Simulation summary

Compound & Symmetry & System & experiment & Theory & Result \\
\hline
Ba$_{3}$Mo$_{2}$O$_{9}$ & R-3c, #167 & - & - & Meep, on r2SCAN with the gap of HSE06 & efficiency of a flat lens's zone at 633 nm 35.7 % \\
spinel Ni$_{2}$GeO$_{4}$ & - & - & - & r2SCAN+U, with HSE06's ε∞ & static dielectric constant 8.6 \\
Sc2Cu3Al5 & Cmc21 & (061) surface & - & r2SCAN & surface energy 1.63 J/m² \\
Cu$_{2}$ZnGeSe$_{2}$S$_{2}$ & Pmn2$_{1}$, #31 & - & Cu2ZnGeSe2S2 (alloy, I-4): band gap = 1.69 eV (film, external quantum efficiency edge) & r2SCANh & theoretical band gap 1.36 eV \\
Au4Al3 & I4/mmm & - & - & r2SCAN & magnetic moment 0.00 μB per atom \\
SrAs$_{2}$O$_{6}$ & P-31m, #162 & - & - & r2SCAN+rVV10 & volume 12.3 Å³ per atom \\
As$_{5}$Se$_{8}$ & F-43m, #216 & - & - & r2SCAN+rVV10 & bulk modulus 38 GPa \\
KLiZnS$_{2}$ & I-4m2, #119 & - & - & r2SCAN+rVV10 & density 2.90 g/cm³; energy above competing phases -33 meV/atom; cohesive energy 3.39 eV/atom \\
HgGaAlSe4 & I-4 & - & - & r2SCANh, of the electrons alone, at long wavelengths & birefringence 0.084; refractive index 2.574 \\
Ba2BiNbO6 & R-3 & - & - & HSE06+D3 & formation energy -2.60 eV per atom \\
Pd2AsSe & P21/c & - & - & r2SCAN+rVV10 & density 8.51 g/cm³; energy above competing phases 52 meV/atom; cohesive energy 4.00 eV/atom; states at Fermi level 0.47 per eV per atom \\
Ba$_{2}$Hf$_{3}$O$_{8}$ & C2/m, #12 & - & - & PBE0 & magnetic moment 0.00 μB per atom \\